Pb6S5Se (space group C2/m) by DFT-PBEsol -> computed E_gap 0.19 eV
NiGaSe2 (space group Fdd2) by MACE-MPA-0 (machine-learned potential) -> atomic volume 21.2 Å³/atom
Ga3BN3P (space group Cm), on the lattice of Al3BN3P by mBEEF (remark: doubtful: the gap is so narrow that the bands may be crossed or inverted) -> computed E_g (direct) 0.247 eV
Be4OsGe (space group F-43m), on the lattice of Be4FeGe by optPBE-vdW -> VRH Poisson's ratio 0.337, speed of sound (longitudinal, polycrystalline) 6.296 km/s, transverse elastic wave velocity in the polycrystal 3.125 km/s, θ_D from elastic constants 501.0 K
LaN2 (space group Fm-3m) by DFT-HSE06 -> atomic volume 16.3 Å³/atom
Ca3PbH2 (space group Cmcm) by DFT-HSE06 -> atomic volume 22.4 Å³/atom; vs observed: volume = 22.45 Å³/atom (296 K, diffraction)
Ga2Al4P3Sb3 (space group P-4m2), P-4m2 order with 22% unlike pairs by PET-MAD-S 1.6 (machine-learned potential) -> atomic volume 24.6 Å³/atom
NbMoTe4 (space group P-3m1) by r2SCAN-L -> average DOS within approximately ±0.4 eV of the Fermi level 0.468 states/eV per atom
MnCu5Sb (space group P4/mmm) by DFT-HSE06 -> average DOS within approximately ±0.2 eV of the Fermi level 0.283 states/eV per atom, spin polarisation near the Fermi level -2.72 %, largest atomic spin magnetic moment 4.277 Bohr magnetons
In4Te2SeS (space group R3m) by optB88-vdW (remark: doubtful: it includes the strain energy of another functional's geometry) -> ΔH_f -0.40 eV per atom
Cd3ZnSe4 (space group P-43m) by MS-PBEl -> harmonic mean of the directional hole effective masses 0.224 m₀
CsRb2Au3Sb2 (space group R-3m) by PBEsol+D3 -> computed E_gap 0.93 eV
C5H5NO (space group P4_12_12), at 2 GPa by r2SCAN+D3(BJ) -> atomic volume 8.1 Å³/atom; vs observed: C5H5NO (P41212) at ambient pressure: volume = 9.12 Å³/atom (295 K, diffraction)
L12 Fe3Ga, +1.5% uniaxial strain along [111] by DFT (LDA) -> average DOS within approximately ±0.2 eV of the Fermi level 0.741 states/eV per atom, avg. Fermi velocity v_F 2.577 10⁵ m/s, spin polarisation near the Fermi level 6.64 %, largest atomic spin magnetic moment 2.199 Bohr magnetons, energy difference ΔE with respect to the unstrained lattice 2.577 meV/atom, uniaxial stress (tension positive) 4.975 GPa; vs observed: unstrained Fe3Ga (Fm-3m): ordered moment = 1.5 μB (for Fe, 298 K, site A)
Sr2IrPt3In4 (space group P-4m2), on the lattice of Sr2IrPt3Al4 by DFT-HSE06 -> computed E_gap 0.00 eV
Pd3Al (space group Pm-3m), on the lattice of Pd3Sn by DFT-PBEsol -> C44 60.68 GPa, VRH Poisson's ratio 0.336, speed of sound (longitudinal, polycrystalline) 4.284 km/s, transverse elastic wave velocity in the polycrystal 2.130 km/s, θ_D from elastic constants 284.2 K
Sc2PtCu2 (space group I4/mmm), -2.4% uniaxial strain along [110], other dimensions held by DFT-HSE06 -> computed E_gap 0.00 eV
C4H9PO4S (space group Pc) by r2SCAN+D3(BJ) -> electron effective mass 3.08 m₀
BaAg2SiS3Se (space group Cmm2) by DFT-r2SCAN -> harmonic mean of the directional hole effective masses 0.510 m₀, relative energy E_rel (reference: Cm ordering) 1.354 meV/atom
C10H14MgN4O8 (space group P-1), at 3 GPa by HSE06+D3 -> computed E_gap 4.68 eV
YIrFeB2 (space group I-4m2) by DFT-HSE06 -> average DOS within approximately ±0.2 eV of the Fermi level 0.183 states/eV per atom
RbAlPH (space group P6_3mc) by DFT-HSE06 -> computed E_g (direct) 3.476 eV, Hill shear modulus 27.17 GPa, VRH Young's modulus 66.87 GPa, C11 92.31 GPa, C12 32.81 GPa, C13 19.06 GPa
Ca2Au3Ga (space group R-3m) by DFT-HSE06 -> ΔH_f -0.61 eV per atom
PbSiGe6 (space group I-4), -1.5% biaxial strain in the (110) plane by DFT-r2SCAN -> computed E_gap 0.00 eV
NiAs-type BaO, -3% biaxial strain in the (10-10) plane, other dimensions held by r2SCAN+D4 (remark: doubtful) -> harmonic mean of the directional hole effective masses 0.909 m₀
CaH2S2 (space group P-3m1), on the lattice of SrH2S2 by r2SCAN+rVV10 -> average distance from each atom to its closest neighbor 1.665 angstrom, mean distance between the calcium site and the 6 closest atoms 2.946 angstrom
Y2FeC2 (space group C2/m), +3% biaxial strain in the (001) plane by DFT-PBEsol -> atomic volume 15.7 Å³/atom
WMo2TiSe8 (space group P3m1) by rVV10 -> C33 53.93 GPa, C44 10.87 GPa, VRH Poisson's ratio 0.265
Pd6AlPb (space group Amm2) by DFT-HSE06 -> computed E_gap 0.00 eV
Ba2RuFeO6 (space group Fm-3m), -1.5% uniaxial strain along [111] by DFT-HSE06 -> largest atomic spin magnetic moment 4.169 Bohr magnetons
Y2ScInN (space group P4/mmm) by PET-OMat-S (machine-learned potential) -> C44 76.20 GPa, VRH Poisson's ratio 0.200, speed of sound (longitudinal, polycrystalline) 5.694 km/s, transverse elastic wave velocity in the polycrystal 3.487 km/s, θ_D from elastic constants 415.9 K
Hf4CO2N (space group P4/mmm) by DFT-PBEsol -> average DOS within approximately ±0.4 eV of the Fermi level 0.346 states/eV per atom